Calculated properties

In4Al3As2Sb5 (Cm), Cd_{Al} center (next to 4 Sb), on 1 of 9 sublattice sites by r²SCAN → unit cell dimension a 7.664 Å, lattice parameter b 4.426 Å, unit cell dimension c 25.61 Å, average distance from the dopant site to its 4 nearest neighbors 2.793 Å, ΔV/V (per-atom volumes) 0.428 %
AgAlSnTe4 (I-4), Zn_{Al} center, on 1 of 5 sublattice sites by r²SCAN → unit cell dimension a 6.271 Å, unit cell dimension c 11.97 Å, average distance from the dopant site to its 4 nearest neighbors 2.657 Å, ΔV/V (per-atom volumes) -1.103 %
SrAg4 (I4/mmm) by r²SCAN → unit cell dimension a 4.381 Å, unit cell dimension c 12.10 Å
vacancy-ordered double perovskite Rb2SnCl6 (Fm-3m), Ba_{Rb} center, on 1 of 8 sublattice sites by GGA-PBEsol → unit cell dimension a 10.04 Å, average distance from the dopant site to its 12 nearest neighbors 3.403 Å, ΔV/V (per-atom volumes) -1.707 %
tetragonal SrSnO3 by HSE → unit cell dimension a 5.676 Å, unit cell dimension c 8.217 Å, ρ_calc 6.382 g cm⁻³, mean nearest-neighbor separation 2.160 Å, average distance between Sr and its 8 nearest neighbours 2.718 Å [observed: SrSnO3 (orthorhombic, Pnma): density = 6.56 g/cm³ (powder, X-ray density)]
Sn4GeSe10 (P-3m1), vanadium incorporated on the Sn sublattice (site 2 of 2), on 1 of 12 sublattice sites by r²SCAN+D3(BJ) → unit cell dimension a 3.771 Å, unit cell dimension c 30.80 Å, average distance from the dopant site to its 6 nearest neighbors 2.517 Å, ΔV/V (per-atom volumes) -1.211 %
HInO2 (P213), Tl_{In} center, on 1 of 8 sublattice sites by r²SCAN → unit cell dimension a 5.370 Å, average distance from the dopant site to its 6 nearest neighbors 2.283 Å, ΔV/V (per-atom volumes) 1.499 %
MgTe (F-43m), Si_{Te} center, on 1 of 16 sublattice sites by r²SCAN → unit cell dimension a 6.453 Å, average distance from the dopant site to its 4 nearest neighbors 2.717 Å, ΔV/V (per-atom volumes) -0.580 %
LiFeAs2O7 (C2), Bi_{As} center, on 1 of 6 sublattice sites by GGA-PBEsol → unit cell dimension a 6.700 Å, lattice parameter b 8.225 Å, unit cell dimension c 4.889 Å, average distance from the dopant site to its 4 nearest neighbors 2.049 Å, ΔV/V (per-atom volumes) 1.425 %
LaVOSe2 (C2/m) by r²SCAN → unit cell dimension a 11.75 Å, lattice parameter b 3.891 Å, unit cell dimension c 8.488 Å [observed: a = 11.711, b = 3.886, c = 8.436 Å (single crystal, single-crystal X-ray diffraction, on the paper's own axes)]
In3Ga4PAs6 (Cm), Ge_{As} center (site 5 of 6), with 16.7% germanium by r²SCAN → unit cell dimension a 18.13 Å, lattice parameter b 4.075 Å, unit cell dimension c 10.13 Å, ΔV/V (per-atom volumes) 0.136 %
Hf4SiC2 (P21/m) by r²SCAN → unit cell dimension a 3.373 Å, lattice parameter b 11.53 Å, unit cell dimension c 5.801 Å
Mg3Cd3S4Te2 (Pm) by HSE → unit cell dimension a 7.325 Å, lattice parameter b 4.259 Å, unit cell dimension c 10.43 Å
Nb3Mo4 (R-3), Ta_{Nb} center, with 8.33% tantalum by r²SCAN → unit cell dimension a 12.01 Å, unit cell dimension c 5.557 Å, average distance from the dopant site to its 8 nearest neighbors 2.785 Å, ΔV/V (per-atom volumes) 0.050 %
AgCuZnSnTe4 (I-4), Au_{Zn} center, on 1 of 5 sublattice sites by r²SCAN → unit cell dimension a 6.246 Å, unit cell dimension c 12.46 Å, average distance from the dopant site to its 4 nearest neighbors 2.730 Å, ΔV/V (per-atom volumes) -0.080 %
Mg5Zn4 (I4/mmm), Cd_{Zn} center, on 1 of 12 sublattice sites by r²SCAN → unit cell dimension a 8.791 Å, unit cell dimension c 4.250 Å, average distance from the dopant site to its 12 nearest neighbors 2.971 Å, ΔV/V (per-atom volumes) 1.691 %
Zn3S2Se (Cmc21) by GGA-PBEsol → unit cell dimension a 3.846 Å, lattice parameter b 19.98 Å, unit cell dimension c 6.315 Å
Hf3ZrO (P1) by r²SCAN → unit cell dimension a 5.627 Å, lattice parameter b 6.054 Å, unit cell dimension c 6.054 Å
Fe6Co3Pt2Ni (P4mm), Ir substituting for Co (14-fold site), 16.7% Ir by GGA-PBEsol → unit cell dimension a 2.672 Å, unit cell dimension c 20.10 Å, average distance from the dopant site to its 14 nearest neighbors 2.670 Å, ΔV/V (per-atom volumes) 1.425 %
In2Te5 (P1), Si_{In} center (site 2 of 2), on 1 of 8 sublattice sites by r²SCAN+D3(BJ) → unit cell dimension a 4.386 Å, lattice parameter b 8.484 Å, unit cell dimension c 13.61 Å, average distance from the dopant site to its 4 nearest neighbors 2.569 Å, ΔV/V (per-atom volumes) -0.905 %
MgHgSeTe (Pmm2), P substituting for Te, 12.5% P by GGA-PBEsol → unit cell dimension a 4.409 Å, lattice parameter b 4.437 Å, unit cell dimension c 6.128 Å, average distance from the dopant site to its 4 nearest neighbors 2.468 Å, ΔV/V (per-atom volumes) -2.074 %
TaRh2Al (I4/mmm) by r²SCAN → unit cell dimension a 4.056 Å, unit cell dimension c 7.177 Å, ρ_calc 11.64 g cm⁻³, mean nearest-neighbor separation 2.708 Å, shortest interatomic contact 2.708 Å
CuAl8 (I4/mmm) by r²SCAN → unit cell dimension a 8.389 Å, unit cell dimension c 3.929 Å, ρ_calc 3.355 g cm⁻³, mean nearest-neighbor separation 2.746 Å, shortest interatomic contact 2.728 Å
RuNi4Ga5 (P4/mmm) by r²SCAN → unit cell dimension a 2.954 Å, unit cell dimension c 14.07 Å, ρ_calc 9.257 g cm⁻³, mean nearest-neighbor separation 2.511 Å, shortest interatomic contact 2.497 Å
CaRuCoSi2 (I-4m2) by r²SCAN → unit cell dimension a 4.026 Å, unit cell dimension c 9.817 Å, ρ_calc 5.349 g cm⁻³, mean nearest-neighbor separation 2.477 Å, shortest interatomic contact 2.313 Å
MnFe5Co6 (C2/m), Pt_{Co} center (next to 6 Fe and 2 Mn), on 1 of 12 sublattice sites by GGA-PBEsol → unit cell dimension a 6.929 Å, lattice parameter b 12.00 Å, unit cell dimension c 3.998 Å, average distance from the dopant site to its 8 nearest neighbors 2.533 Å, ΔV/V (per-atom volumes) 2.285 %
Hf5Sb4 (I4/m) by r²SCAN → unit cell dimension a 10.93 Å, unit cell dimension c 3.790 Å, ρ_calc 10.12 g cm⁻³, mean nearest-neighbor separation 2.916 Å, average distance between Hf and its 12 nearest neighbours 3.218 Å
δ-Pd2Al3 (P-3m1), Ag substituting for Pd, 5.56% Ag by r²SCAN → unit cell dimension a 4.227 Å, unit cell dimension c 5.166 Å, average distance from the dopant site to its 11 nearest neighbors 2.739 Å, ΔV/V (per-atom volumes) 0.592 %
NaIrS2 (R-3m), As substituting for S, 1 in 26 by r²SCAN → unit cell dimension a 3.655 Å, unit cell dimension c 18.53 Å, average distance from the dopant site to its 3 nearest neighbors 2.409 Å, ΔV/V (per-atom volumes) 0.656 %
Hf2Ge3SiN8 (Cm) by r²SCAN → unit cell dimension a 10.28 Å, lattice parameter b 5.955 Å, unit cell dimension c 6.034 Å
SnGeO4 (I41md), Sb substituting for Ge, 16.7% Sb by r²SCAN → unit cell dimension a 6.564 Å, unit cell dimension c 6.164 Å, average distance from the dopant site to its 6 nearest neighbors 2.021 Å, ΔV/V (per-atom volumes) 3.301 %
Pt2S3Se, vanadium incorporated on the Pt sublattice (site 3 of 3) in a sheet, on 1 of 12 sublattice sites by r²SCAN → unit cell dimension a 3.561 Å, lattice parameter b 12.34 Å, z_max − z_min of the atomic positions 3.002 Å, average distance from the dopant site to its 6 nearest neighbors 2.455 Å, relative variation of the area per atom -0.779 %